Simulation summary

ZrCl4 [P2/c], 6 GPa
functional: DFT-LDA
volume: 20.9 Å³ per atom
measured: ZrCl4 (Pa-3) at ambient pressure: volume = 27.48 Å³/atom (diffraction)

ordered Sb2Se1.5Te1.5 [C2/m]
functional: DFT (PBEsol)
volume: 29.4 Å³ per atom

ordered In0.5Ga0.5S [R3m]
functional: PBE+D3(BJ)
volume: 23.7 Å³ per atom

GaO [R3m]
functional: DFT (PBE)
volume: 14.3 Å³ per atom